[r2SCAN+U] SrCuCrF₆ (P2₁): volume = 13 Å³/atom
[r2SCAN] K2Ti5Te8 (Pm): volume = 28 Å³/atom
[r2SCAN+rVV10] AgAsSe₃ (P2₁/c): volume = 26 Å³/atom
[r2SCAN+rVV10] AuP₂ (C2/c): volume = 18 Å³/atom
[r2SCAN] Ca₃TiO₅ (Immm), without spin polarization: volume = 13 Å³/atom
[r2SCAN+rVV10] niobium monoselenide (P2₁/m), without spin polarization: volume = 21 Å³/atom
[r2SCAN+U] V₂SiO₆ (Cm): volume = 11 Å³/atom
[r2SCAN] Cd3P2 (R-3): volume = 24 Å³/atom; vs experiment: Cd3P2 (Pn-3m): volume 22.25 Å³/atom (diffraction)
[r2SCAN] Ba3YN3 (P-3): volume = 26 Å³/atom
[r2SCAN] UNb₃ (Fm3̄m): volume = 19 Å³/atom
[r2SCAN] SnSi₃ (Cm): volume = 22 Å³/atom
[r2SCAN] Na3(ClO4)(O2) (P-42m): volume = 14 Å³/atom